Calculated properties

GGA-PBEsol predicts that ZrTi₂AgN [P4/mmm, no. 123] has an elastic stiffness constant C33 of 345.4 GPa, an elastic stiffness constant C44 of 68.58 GPa, a VRH Poisson's ratio of 0.282, an isotropic aggregate VP of 6.503 km/s, a speed of sound (shear waves, polycrystal) of 3.583 km/s and a Debye temperature from elastic constants of 482.1 K.
r2SCAN meta-GGA predicts that W2IrNi [Pmm2] (-3% uniaxial strain along [100]) has a minimum optical phonon frequency ω_min at the Γ point (imaginary modes negative) of 89.59 cm^-1.
r2SCAN meta-GGA predicts that ordered ZnSe₀.₅S₀.₂₅Te₀.₂₅ [Pm, no. 6] has a reciprocal of the direction-averaged inverse hole effective mass of 0.314 mₑ and a largest normal-mode wavenumber at the simulation cell's Brillouin-zone center of 288.5 cm^-1.
BEEF-vdW gives wolframite-type indium vanadate (+1.5% biaxial strain in the (001) plane) a cell volume per atom of 11.7 Å3/atom. Measurements on unstrained InVO4 (Cmcm) find a volume of 13.53 Å³/atom (diffraction).
GGA-PBEsol gives ordered InP₀.₂₅As₀.₂₅Sb₀.₅ [Pmm2, no. 25] (-0.5% biaxial strain in the (001) plane) a cell volume per atom of 30.4 Å3/atom.
r2SCAN meta-GGA predicts that RbMgCl3 [Pm-3m] (-0.5% biaxial strain in the (110) plane) has a minimum optical phonon frequency ω_min at the Γ point (imaginary modes negative) of 73.34 cm^-1, a mean electronic dielectric constant ε∞ of 2.715 and a n_avg (long-wavelength limit, mean over directions) of 1.648.
HSE06 hybrid DFT predicts that Ba4CaTe5 [R-3m] has a ΔEf of -1.99 eV atom⁻¹.
GGA-PBEsol predicts that Ti₂GaC [R3̄m, no. 166] has a cell volume per atom of 13.3 Å3/atom.
HSE06 hybrid DFT gives CaScCu2Pb2 [P-3m1] a minimum optical phonon frequency ω_min at the Γ point (imaginary modes negative) of 58.01 cm^-1.
GGA-PBEsol predicts that ZrTiNbN3 [Imm2] has a bulk modulus K of 293 GPa.
GGA-PBEsol gives YZrInGa [P4mm, no. 99] an elastic stiffness constant C33 of 124.9 GPa, an elastic stiffness constant C44 of 68.17 GPa, a direction-averaged ωp of 4.196 eV, an in-plane Drude plasma frequency of 4.623 eV, a Drude plasma energy ħω_p along the c axis of 3.174 eV and a direction-averaged resistivity scaling figure of merit (ρ0λ) of 12.49 10⁻¹⁶ Ω m².
rMS-RPBEl gives triiron silicide [Fm3̄m, no. 225] (-3.6% uniaxial strain along [110], other dimensions held) a net spin moment of 1.20 μB/atom. In the lab, unstrained Fe3Si (D0_3, Fm-3m) shows a saturation moment per atom of 1.15 μB (polycrystal, 300 K, MPMS magnetometry).
HSE06 hybrid DFT gives KYRuH₆ [F4̄3m, no. 216] (remark: doubtful) a reciprocal of the direction-averaged inverse hole effective mass of 5.946 mₑ.
r2SCAN meta-GGA predicts that RbLi₂BiBr₃Cl₃ [P1, no. 1] has a static k value of 9.6.
MACE-MPA-0 (machine-learned potential) predicts that Ta4VCN4 [P3m1] has a cell volume per atom of 10.6 Å3/atom.
r2SCAN meta-GGA predicts that RbCuS [I4/mmm, no. 139] (started as I-4m2) has a mean electronic dielectric constant ε∞ of 3.288, a n_avg (long-wavelength limit, mean over directions) of 1.813 and a birefringence n∥ − n⊥ relative to the optic axis of -0.215.
r2SCAN+D3(BJ) predicts that HfZrTiSe₆ [P3m1, no. 156] (on the lattice of HfZrTiS6) has a calculated electronic band gap of 0.00 eV.
HSE06 hybrid DFT predicts that EuLaPd₂Sb₂ [P3̄m1, no. 164] (remark: without LO-TO splitting) has a maximum zone-center phonon frequency (no LO-TO splitting) of 195 cm^-1.
r2SCAN meta-GGA predicts that molybdenum (+1.6% biaxial strain in the (111) plane) has a cell volume per atom of 15.9 Å3/atom. As measured, unstrained Mo (Im-3m) has a volume of 15.57 Å³/atom (diffraction).
HSE06 hybrid DFT gives hexagonal chromium disilicide (-1.5% biaxial strain in the (0001) plane) a calculated minimum vertical band gap of 1.706 eV. As measured, unstrained CrSi2 (P6222) has a smallest direct gap of 0.67 eV (optical absorption).
GGA-PBEsol predicts that Zr₃RuZn₂ [P4/mmm, no. 123] has a bulk modulus K of 139 GPa.
GGA-PBEsol gives Y₂Pt₃Zn [R3̄m, no. 166] a ΔEf of -1.03 eV atom⁻¹.
rVV10 gives TeSe₃O₈ [Ama2, no. 40] (-3% uniaxial strain along [010]) (remark: without LO-TO splitting) a maximum zone-center phonon frequency (no LO-TO splitting) of 835 cm^-1.
r2SCAN meta-GGA predicts that Pb3Se4 [C2/m] (remark: without LO-TO splitting) has a maximum zone-center phonon frequency (no LO-TO splitting) of 148 cm^-1.
GGA-PBEsol gives K₄CdN₂ [R3̄m, no. 166] a calculated electronic band gap of 0.34 eV.
TASK predicts that sodium fluorotitanate [P6̄2m, no. 189] (remark: doubtful) has a reciprocal of the direction-averaged inverse hole effective mass of 6.107 mₑ.
r2SCAN meta-GGA gives Ta2VC [P63/mmc] a mean density of states in a window of roughly ±0.2 eV centred on EF of 0.975 states/eV per atom.
HSE06 hybrid DFT gives InB₃Sb₄ [P4̄m2, no. 115] a calculated electronic band gap of 0.00 eV.
r2SCAN meta-GGA gives SrPt₃Si₂ [P6/mmm, no. 191] a cell volume per atom of 17.7 Å3/atom.
DD-r2SCANH gives pyrite-type GeN₂ (at 10 GPa) a calculated minimum vertical band gap of 5.125 eV.
SOGGA gives Mg2ScSn [P4/mmm] a ΔEf of -0.44 eV atom⁻¹.
r2SCAN meta-GGA gives zinc blende cadmium(II) oxide a cell volume per atom of 16.5 Å3/atom. Experimentally, CdO (Fm-3m) has a volume of 12.94 Å³/atom (diffraction).